First-principles data

| Crystal | Space group | Functional | Remark | Result | experimental value |
|---|---|---|---|---|---|
| SrY2Si3O10 | P-1, no. 2 | r2SCAN+rVV10 | - | density 4.17 g/cm³; formation energy with respect to competing phases -9 meV per atom; cohesive energy 6.84 eV atom⁻¹ | - |
| hexagonal LiBH4 | P63mc | r2SCAN meta-GGA | - | V/N 9.1 Å3/atom | - |
| MnP-type RhAs | - | r2SCAN+rVV10 | - | magnetic moment 0.00 μB/atom | - |
| Zr4CuP (100) surface | P4/mcc, no. 124 | r2SCAN meta-GGA | - | specific surface energy 1.97 J m⁻² | - |
| CuIr2Te4 | Fd-3m, no. 227 | r2SCAN meta-GGA | - | V/N 24.2 Å3/atom | - |
| Ba3SrMo4O16 | P1 | r2SCAN+U | - | four-phonon contribution to the total scattering rate of heat-carrying phonons at 300 K (BTE, r2SCAN+U) 10.0 % | - |
| Sr2Ta2O7 | C2/m, no. 12 | G0W0 from r2SCAN (with r2SCAN's spin-orbit coupling added) | - | theoretical lowest direct G₀W₀ quasiparticle gap including SOC 7.02 eV; smallest vertical gap minus band gap by single-shot GW including spin-orbit effects 0.21 eV | - |
| Lu6Te2S (102) surface | P2_1/c, no. 14 | r2SCAN meta-GGA | - | WF 3.41 eV | - |
| Y4ZnS3 | I4/mmm, no. 139 | r2SCAN meta-GGA | - | ΔE_f -1.80 eV atom⁻¹ | - |
| CsTlHg2Se4 | I222, no. 23 | HSE06 hybrid DFT | - | ΔE_f -0.55 eV atom⁻¹ | - |
| Sr5CrN5 | C2/m, no. 12 | r2SCAN+rVV10 | - | elastic shear modulus 28 GPa; E-modulus 70 GPa | - |
| Ba2Hf7O16 | R-3, no. 148 | r2SCAN, quasi-harmonic to first order | - | r²SCAN orientation-averaged coefficient of linear thermal expansion at 300 K 7.2 ppm/K; r²SCAN mean coefficient of linear thermal expansion (CLTE) between 300 and 1000 K 8.4 ppm/K; r2SCAN-calculated mean Grüneisen constant at 300 K 1.67; isochoric temperature derivative of pressure at 300 K from r2SCAN 4.18 MPa/K; linear thermal expansion coefficient along the a axis at 300 K (r2SCAN) 7.7 ppm/K; linear thermal expansion coefficient along the b axis at 300 K (r2SCAN) 7.7 ppm/K | - |
| CrTiO3(OH) | Pmc2_1, no. 26 | r2SCAN+U | without LO-TO splitting | highest-frequency Γ mode without LO–TO splitting 3658 cm⁻¹ | - |
| Ca2HfN2 | P-3m1, no. 164 | r2SCAN+rVV10 | - | magnetic moment 0.00 μB/atom | - |
| Mn2FeCr3O8 | R-3m, no. 166 | r2SCAN+U | without LO-TO splitting | highest-frequency Γ mode without LO–TO splitting 664 cm⁻¹ | - |
| GeW2O8 | P2/c, no. 13 | HSE06 hybrid DFT | - | theoretical lowest direct bandgap 4.38 eV; density 7.67 g/cm³; formation energy with respect to competing phases 133 meV per atom | - |
| La3Bi2Se | P-3m1 | r2SCAN+rVV10 | - | V/N 33.5 Å3/atom | - |
| Na2Au | I4/mcm, no. 140 | r2SCAN meta-GGA | - | incompressibility 27 GPa | - |
| SrTe2 (213) surface | I4/mcm, no. 140 | r2SCAN meta-GGA | - | specific surface energy 0.46 J m⁻² | - |
| SnGeSi2 | I-42d | HSE06 hybrid DFT | - | largest eigenvalue of the κ_l tensor at 300 K (HSE06 + BTE) 59.10 W/(m·K) | - |
| TlSn2Se3 | Immm | r2SCAN+rVV10 | - | ΔE_f -0.43 eV atom⁻¹ | - |
| ZnGaAsS | R3m, no. 160 | HSE06 with spin-orbit coupling where it matters, over all directions | - | electron band mass 0.15 m_0 | - |
| AlGeP (01-12) surface | P3m1, no. 156 | r2SCAN meta-GGA | may be polar | specific surface energy 1.17 J m⁻² | - |
| NiHfBr6 | R3 | r2SCAN+U | - | V/N 30.3 Å3/atom | - |
| Er3ScS6 (10-3) surface | P2_1/m, no. 11 | r2SCAN+rVV10 | - | specific surface energy 0.93 J m⁻² | - |
| pyrite-type MgSe2 | Pa-3, no. 205 | G0W0 from r2SCAN (with r2SCAN's spin-orbit coupling added) | - | theoretical lowest direct G₀W₀ quasiparticle gap including SOC 3.39 eV; smallest vertical gap minus band gap by single-shot GW including spin-orbit effects 0.16 eV | - |
| Hf3GeO8 | P-43m, no. 215 | r2SCAN+rVV10 | - | V/N 10.6 Å3/atom | - |
| Au2SiTe2Se | Imm2, no. 44 | Meep, on r2SCAN+rVV10 | - | WGP extinction ratio at 365 nm 26.1 dB; transmission of the wire grid at 365 nm 66 % | - |
| YMn6Ge6 | P6/mmm, no. 191 | r2SCAN meta-GGA | - | maximum on-site magnetic moment 2.46 Bohr magnetons; spontaneous magnetization 0.00 T; abs(P(E_F)) 0.00 %; E(lowest non-FM order) − E(FM) -18 meV per magnetic atom | ordered moment = 1.98 μB (for Mn, 2 K, neutron diffraction) |
| alpha-MoSi2 (103) surface | I4/mmm, no. 139 | r2SCAN meta-GGA | - | specific surface energy 2.42 J m⁻² | - |
| ordered chalcopyrite ZnSnP2 | - | strained cells' levels (r2SCAN, without spin-orbit coupling) | - | deformation potential Ξ of the conduction band 6.2 eV | - |
| LiGaTeS | I2_12_12_1, no. 24 | r2SCAN+rVV10 | - | κ_ph,a (300 K, r2SCAN BTE) 4.71 W/(m·K); κ_L along b at 300 K (r2SCAN, phonon BTE) 5.13 W/(m·K); κ_ph ∥ c (300 K, BTE, r2SCAN) 5.71 W/(m·K); phonon mean free path at 50% cumulative lattice thermal conductivity at 300 K (BTE, r2SCAN) 66.2 nm; isotopically pure average lattice thermal conductivity at 300 K (r2SCAN, BTE) 5.31 W/(m·K); Γ_4ph/Γ_total of heat-carrying phonons at 300 K (r2SCAN, BTE) 9.8 % | - |